A neutral S-on-Sn antisite in PbSnS2 [P-1] (32-atom cell, from the pure elements) was studied in PBEsol (remark: doubtful), where its formation energy equals 1.45 eV.
Pd substituting for Hg in HgO [P3221] (1 in 12) was studied in rVV10, where its calculated widest gap near the Fermi level equals 0.222 eV and its calculated gap between filled and empty levels equals 0.222 eV. In experiments on undoped HgO (Pnma), the band gap is 1.9 eV (powder).
Within HSE06, RbAgGaF6 (1 0 0) [C2, monoclinic] (8.6 Å thick layer) is found to have a calculated band gap of 0.00 eV.
Within r2SCAN, a Lu-for-Pd substitution in L12 PdCu3 [Pm-3m, cubic] (site fraction 1/8) is found to have a lattice constant a of 3.702 Å, a mean distance from the doped site to its 12 nearest neighbours of 2.689 Å and a change in volume per atom of 2.416 %.
Within MS0, tetragonal YC2 [I4/mmm] (remark: doubtful: it includes the strain energy of another functional's geometry) is found to have a formation energy of -0.29 eV per atom. Measurements on it find a formation enthalpy of -90.9 kJ/mol (give or take 0.059, at 298 K, by Knudsen effusion mass spectrometry).
A neutral O vacancy (site 1 of 3) in KGaCr2O8 [C2/m, monoclinic] (36-atom supercell, elemental reference states) was studied in HSE06 (remark: doubtful: it includes the strain energy of another functional's geometry), where its formation energy equals 2.56 eV.
Within r2SCAN, MgNiO3 (1 0 0) [Pnma, orthorhombic] (7.7 Å thick layer) is found to have an ionization potential of 6.42 eV.
Within mBEEF, Cr substituting for Si (site 3 of 3) in 6H-SiC [P63mc] (1 in 24) is found to have a calculated widest gap near the Fermi level of 1.519 eV and a calculated gap between filled and empty levels of 1.519 eV. When undoped SiC (6H, P63mc) is measured, the band gap is 3.03 eV (0 K, indirect).
Within r2SCAN, SrLa2HfO6 [R3, rhombohedral] is found to have a calculated widest gap near the Fermi level of 4.726 eV and a calculated gap between filled and empty levels of 4.726 eV.
A Ba-for-Ca substitution (next to 6 Au and 2 Pd) in Ca6PdAu5 [C2/m, monoclinic] (site fraction 1/18) was studied in r2SCAN, where its density of states within about 0.4 eV of the Fermi level equals 0.549 states/eV per atom.
Within PET-OMAD-S+D3(BJ) (machine-learned potential), a Sn-for-In substitution (site 2 of 2) in In7AlAs8 [I-4m2, tetragonal] (site fraction 1/14) is found to have a substitution energy of 0.23 eV.
Within BEEF-vdW, a (11-20)-oriented slab of Ga4N3P (ca. 8 Å thick, in the ordered crystal's own setting, outermost P sites occupied by As) is found to have an electron affinity of 4.54 eV.
A (110)-oriented slab of MgIrZn (~9 Å thick, outermost Mg replaced by Cd) was studied in PBEsol, where its work function equals 4.67 eV.
Within WC, a neutral Be vacancy in Cs4BeP2 [R-3m, rhombohedral] (28-site supercell) is found to have a calculated widest gap near the Fermi level of 0.670 eV and a calculated gap between filled and empty levels of 0.305 eV.
CuMoO4 (1 1 0) [Cmcm, orthorhombic] (9.6 Å thick layer) was studied in HSE06, where its electron affinity equals 4.15 eV.
MgV5Ru6 (0 0 1) [Immm, orthorhombic] (6.3 Å thick layer) was studied in HSE12s, where its calculated band gap equals 0.00 eV.
Cd2ZnSeTe2 [Cmc2_1, orthorhombic] was studied in WC, where its calculated band gap equals 0.76 eV.
A neutral Rh vacancy in MgMoRh2 [P4/mmm] (32-atom cell) was studied in r²SCAN+SOC, where its density of states within about 0.4 eV of the Fermi level equals 0.649 states/eV per atom.
Within PBEsol, an Y-for-Ba substitution (site 2 of 3) in 6H-Ba4Ta2O9 [P6_3/m, hexagonal] (site fraction 1/8) is found to have a calculated widest gap near the Fermi level of 3.744 eV and a calculated gap between filled and empty levels of 0.000 eV.
Within r2SCAN, CaNi4Ge6 (0 0 1) [I-42m, tetragonal] (13.1 Å thick layer) is found to have a mean distance to the nearest neighbour of 2.370 Å, a distance between the film's outermost nuclei of 12.41 Å and a shortest distance between two atoms of 2.230 Å.
Within PBEsol, Ti6Al2C (1 1 1) [Fm-3m, cubic] (18.9 Å thick layer) is found to have a net magnetic moment of 0.17 μB per atom.
Within SevenNet-l3i5 (machine-learned potential), Pt substituting for Ag in Ni3AgCu2Sn2 [P-4m2] (1 in 4) is found to have a substitution energy of -1.06 eV.
AlVO4 (1 1 0) [Cmcm, orthorhombic] (9.1 Å thick layer) was studied in HSE06, where its ionization potential equals 8.92 eV.
Within r²SCAN+rVV10, a Pd-for-Si substitution in CaF2-type CoSi2 (site fraction 1/32) (remark: doubtful) is found to have a substitution energy of 1.52 eV.
Within r2SCAN, a (10-10)-oriented slab of Sc3Ga (~11 Å thick, outermost Sc replaced by Mg) is found to have a density of states within about 0.2 eV of the Fermi level of 0.976 states/eV per atom.
Within r2SCAN, the (110) surface of Cu2SnSSe2 [Cmc21] (11.8 Å film) is found to have an ionization potential of 5.18 eV.
Within HSE06, a Hg-for-Cd substitution in chalcopyrite CdSnP2 (site fraction 1/8) is found to have a calculated widest gap near the Fermi level of 1.055 eV and a calculated gap between filled and empty levels of 1.055 eV. When undoped CdSnP2 (I-42d) is measured, the band gap is 1.17 eV.
MgV2Cl6 [C2/m, monoclinic] was studied in MACE-MPA-0+D3(BJ) (machine-learned potential) (remark: not the ground state; without LO-TO splitting), where its highest zone-center phonon frequency equals 323 cm⁻¹.
A neutral Ni antisite on the Y site in Y2Ir3NiAl4 [P-4m2, tetragonal] (30-site supercell) was studied in r²SCAN+rVV10, where its density of states within about 0.4 eV of the Fermi level equals 0.491 states/eV per atom.
A Ta-for-Zr substitution (site 1 of 2) in Zr3MoRu2Si3 [Cm, monoclinic] (site fraction 1/9) was studied in WC (remark: doubtful: it includes the strain energy of another functional's geometry), where its substitution energy equals 0.73 eV.
A H-for-O substitution (site 3 of 3) in hexagonal perovskite Ba5Ta4O15 (site fraction 1/15) was studied in r2SCAN, where its lattice constant a equals 5.827 Å, its lattice constant c equals 11.84 Å and its change in volume per atom equals 0.349 %.
PtCu6 [R-3, rhombohedral] was studied in MEAM (force field) (remark: without LO-TO splitting), where its highest zone-center phonon frequency equals 206 cm⁻¹.